## rubidium aluminate (RbAlO2) (No. 122)
r2SCAN+rVV10 results
volume: 15.3 Å³ per atom
experimental value: RbAlO2 (Fd-3m): volume 15.47 Å³/atom (diffraction)

## KAgTeO3 (R3c)
r2SCAN+rVV10 results
volume: 17.4 Å³ per atom

## Cd2IBr (No. 156)
r²SCAN results
volume: 35.8 Å³ per atom

## Na3Sm2(BO3)3 (No. 38)
r²SCAN results
volume: 11.6 Å³ per atom

## HoCu3Cl6 (No. 31), spin-paired calculation
r²SCAN results
volume: 23.3 Å³ per atom

## In2O2(CO3) (Cm)
r²SCAN results
volume: 12.4 Å³ per atom

## Ba2NiVS6 (No. 164)
GGA-PBEsol results
volume: 20.5 Å³ per atom

## PbGe2S3 (Ama2)
vdW-DF3-opt2 results
volume: 22.8 Å³ per atom

## Nb4Hg (No. 139)
r2SCAN+rVV10 results
volume: 18.3 Å³ per atom

## ThCr2Si2-type SrCo2P2
r2SCAN+rVV10 results
volume: 16.2 Å³ per atom
experimental value: volume 16.71 Å³/atom (diffraction)

## Li2Ga2Al (No. 166)
r²SCAN results
volume: 16.0 Å³ per atom

## thallium(I) arsenate (Tl3AsO4) (No. 173)
r2SCAN+rVV10 results
volume: 19.7 Å³ per atom